DFT results

compound	space group	case	method	remark	result	measured
Cs2ReF6	P-3m1	+0.75% biaxial strain in the (0001) plane	OFR2	-	largest atomic spin magnetic moment 2.507 μB	-
orthorhombic ZrCoGe	#62	biaxially strained by -0.5% in the (001) plane	r2SCAN	-	density of states within about 0.4 eV of the Fermi energy 0.666 states/eV per atom; energy relative to the unstrained structure 0.643 meV atom⁻¹; half-trace of the in-plane stress tensor (compression negative) -1.388 GPa	-
orthorhombic LaRu2Si	#63	pressurized to 16 GPa	PBEsol	-	cell volume per atom 16.9 A^3/atom	-
rhombohedral La2GeI2	#166	pressurized to 6 GPa	LDA	-	cell volume per atom 30.7 A^3/atom	La2GeI2 (R-3m) at ambient pressure: volume 37.51 Å³/atom (diffraction)
PtRu8	I4/mmm	-	LDA	-	density of states within about 0.2 eV of the Fermi energy 1.069 states/eV per atom	-
Sc2CoIn	P4/mmm	-	LDA	doubtful; without LO-TO splitting	highest optical phonon frequency at Γ 261 1/cm	-
Kr	Fm-3m	at 1.5 GPa	B3LYP	-	calculated energy gap 9.01 eV	Kr (solid, Fm-3m) at ambient pressure: band gap 11.62 eV (4.2 K, exciton absorption series limit)
tetragonal PbVO2H	#123	-	HSE06	-	cell volume per atom 11.7 A^3/atom	-